Computed values

phonons alone in r2SCAN, at 300 K predicts that Nb2CdC in P63/mmc has a mean free path of electrons at 300 K in r2SCAN, with any correction for spin-orbit coupling of 6.0 nm and a phonon-limited resistivity at 300 K of 50.19 μΩ cm.
r2SCAN+rVV10 gives Ta3Se2S4 in C2/m a bulk modulus of 46 GPa.
r2SCAN+rVV10 predicts that the Cu2CdSiSe4(1 1 0) surface in Pmn21 has a surface energy of 0.4 J/m2.
r2SCAN+rVV10 predicts that the (31-1) surface of AgZnGaS3 in Cm has a surface energy of 0.7 J/m2.
r2SCAN+rVV10 predicts that Zr3TiO8 in I-42m has a formation energy of -3.7 eV/atom.
r2SCAN gives the (1 1 0) facet of yttrium fluoride (YF3) in Pm-3m a surface energy of 0.8 J/m2.
Measurements on Sr2NiMoO6 (I4/m) find a formation enthalpy of -2418 kJ/mol (powder, 298.15 K, drop solution calorimetry). r2SCAN gives tetragonal strontium nickel molybdate a formation energy of -2.5 eV/atom.
r2SCAN gives zincblende beryllium sulfide in F-43m a lattice thermal conductivity along a at 300 K by the Boltzmann equation in r2SCAN of 150.06 W/(m K), a lattice thermal conductivity along b at 300 K by the Boltzmann equation in r2SCAN of 150.06 W/(m K), a lattice thermal conductivity along c at 300 K by the Boltzmann equation in r2SCAN of 150.06 W/(m K), a free path beyond which half of the heat is carried at 300 K by the Boltzmann equation in r2SCAN of 154.0 nm, a mean lattice thermal conductivity with one isotope of each element at 300 K by the Boltzmann equation in r2SCAN of 162.70 W/(m K) and a share of the heat-carrying phonons' scattering that is by four-phonon collisions at 300 K by the Boltzmann equation in r2SCAN of 5.2 %.
r2SCAN with the gap of HSE06, with independent particles predicts that Ba2(O2)F2 in C2/m has a film's extinction coefficient k at 193 nm of 0.11 and a film's refractive index n at 193 nm of 1.91.
HSE06 predicts that CsYHgSe3 in Cmcm has a drain-induced barrier lowering of the n-type transistor of 79 mV/V, a mobility of electrons along the channel of 57.8 cm²/(V s), a rate at which polar phonons scatter the channel's electrons of 131.2 per ps and a subthreshold swing of the n-type transistor of 74 mV per decade.
HSE06 predicts that Zr3GeO8 in I-42m has a calculated least direct gap of 5.97 eV, a calculated band gap with spin-orbit coupling of 5.77 eV, a density of 6.03 g/cm³ and an energy above competing phases of 6 meV/atom.
r2SCAN+rVV10 gives CePa2O7 in R-3m a net magnetic moment of 0.0 μB/atom.
r2SCAN+rVV10 gives Hg2ZnSe3 in Imm2 a net magnetic moment of 0.0 μB/atom.
Boltzmann equation in r2SCAN predicts that CaAl2As2 in R-3m has a share of the lattice thermal conductivity that is tunnelling between modes at 300 K by the Boltzmann equation in r2SCAN of 0.80 %, a ratio of the best direction's lattice thermal conductivity to the worst's at 300 K by the Boltzmann equation in r2SCAN of 1.18, a lattice thermal conductivity in its worst direction at 300 K by the Boltzmann equation in r2SCAN of 12.48 W/(m K), a mean width of the phonons, as a share of their frequency, at 300 K by the Boltzmann equation in r2SCAN of 0.76 % and a mean lattice thermal conductivity in r2SCAN at 300 K of 14.0 W/(m K).
r2SCAN gives Li3YIn4 in R-3m a density of 5.51 g/cm³, an energy above competing phases of 51 meV/atom, a cohesive energy of 2.71 eV/atom and a states at Fermi level of 0.38 per eV per atom.
HSE06 gives GaAlN2 in P3m1 a calculated least direct gap of 4.21 eV.
r2SCAN+rVV10 predicts that the Y3ScO6(11-20) surface in R3 has a surface energy of 1.6 J/m2.
r2SCAN+rVV10 gives KLiZnO2 in C2/m a lattice thermal conductivity in its best direction at 300 K by the Boltzmann equation in r2SCAN of 6.66 W/(m K) and a share of the lattice thermal conductivity in r2SCAN with dispersion forces at 300 K that is left in grains of 50 nm of 68.9 %.
r2SCAN predicts that Ba2Ru3O10 in C2/m has a volume of 13 Å³/atom.
r2SCAN+rVV10 with independent particles and HSE06's gap predicts that Li2BaTe2 in I4/mmm has a spread of the onset of absorption between polarisations of 0.43 eV, an electronic permittivity by independent particles of 5.92 and an absorption coefficient at 589 nm of 0.01 per μm.
r2SCAN gives scandium monotelluride (ScTe) in Fm-3m a formation energy of -1.3 eV/atom.
r2SCAN predicts that MgZn2S3 in Cc has a formation energy of -1.2 eV/atom.
LDA gives Y4Mg3Ir2 in P2/m a bulk modulus of 57 GPa.
r2SCAN+rVV10 gives Ba4SI3 in R-3m a bulk modulus of 31 GPa.